[HSEsol] SrZrO3 (Pnma), +1.5% uniaxial strain along [010], other dimensions held: computed Eg^dir = 5.293 eV
[PBEsol] Si₃GeC₂ (Cc), (001) in-plane biaxial strain of +2.4%, no out-of-plane cell relaxation: strain energy = 17.80 meV/atom, direction-averaged in-plane stress σip (positive for tension) = 8.915 GPa
[r2SCAN] ZrV₃Si₈ (Cm) (remark: doubtful: it includes the strain energy of another functional's geometry): ΔHf = -0.3 eV atom⁻¹
[PBEsol] Li₂TaAsO₆ (R3): directional harmonic mean hole mass ⟨1/mh*⟩⁻¹ = 2.708 m0
[GFN1-xTB (tight binding)] Ga₂PAs (P3m1): Voigt–Reuss–Hill shear modulus = 34.14 GPa, VRH-averaged elastic modulus E = 86.78 GPa, elastic constant C11 = 113.1 GPa, elastic constant C12 = 44.76 GPa, elastic constant C13 = 29.98 GPa, elastic constant C33 = 132.9 GPa
[MACE-MPA-0 (machine-learned potential)] MgAl₂NbO₆ (R32) (remark: without LO-TO splitting): highest phonon wavenumber at q = 0 (without LO–TO splitting) = 743 cm-1
[PBEsol] CsGeI3 (P4/mbm), on the lattice of CsSnI3: effective mass of electrons = 0.16 m0
[PET-OMat-S (machine-learned potential)] hexagonal ReB₂ (P6₃/mmc), at p = 4 GPa: cell volume per atom = 9 Å^3/atom [observed: ReB2 (P63/mmc) at ambient pressure: volume = 9.08 Å³/atom (diffraction)]